Calculated properties

| crystal | symmetry | system | functional | computed band-gap energy [eV] | experiment |
|---|---|---|---|---|---|
| Bi<sub>2</sub>O<sub>2</sub>Se | I4/mmm, tetragonal | - | HSE06@PBE | 1.06 | - |
| Ga₃SSeTe | - | nanosheet, both in-plane lattice constants changed by +3% | GGA-PBEsol | 1.13 | - |
| PbGe3O8 | Cmmm | - | GGA-PBEsol | 0.29 | - |
| HfZr<sub>2</sub>TaO<sub>8</sub> | C222, orthorhombic | - | GGA-PBEsol | 0.00 | - |
| InAlO<sub>3</sub> | R3c, rhombohedral | - | HSE | 3.87 | - |
| KCo<sub>2</sub>In<sub>9</sub> | P6/mmm, hexagonal | -3% (10-10) biaxial strain | GGA-PBEsol | 0.00 | - |
| Al6P5As | Pmm2 | on the lattice of Ga6P5As | HSE06@PBE | 2.08 | - |
| Zr<sub>2</sub>SiGeO<sub>8</sub> | Pmmm, orthorhombic | -1.5% (010) biaxial strain | GGA-PBEsol | 1.53 | - |
| WMoCuAl<sub>5</sub> | P4/mmm, tetragonal | applied [110]–[001] shear of +0.75% | GGA-PBEsol | 0.00 | - |
| 3R-MoSe<sub>2</sub> | - | +1.5% biaxial strain in (0001), no Poisson relaxation | r2SCAN0 | 1.96 | MoSe2 (3-layer polytype, R3m): optical gap = 1.4 eV (nanostructure, 2 layers, 4 K, photoluminescence) |
| GaAlN2 | R3m | on the lattice of InAlN2 | RPBE | 1.33 | - |
| SnTe<sub>2</sub> | I-42d, tetragonal | - | PBE+D3 | 0.20 | - |
| ScIn<sub>2</sub>GaN<sub>4</sub> | P3m1, trigonal | 2.5 GPa | HSE | 1.89 | - |
| Al4SbPAs2 | Pm | - | GGA-PBE | 0.64 | - |
| TiNbAl<sub>2</sub> | Fm-3m, cubic | - | GGA-PBEsol | 0.00 | - |
| MgW | Cmmm, orthorhombic | -2% (010) biaxial strain | r²SCAN | 0.00 | - |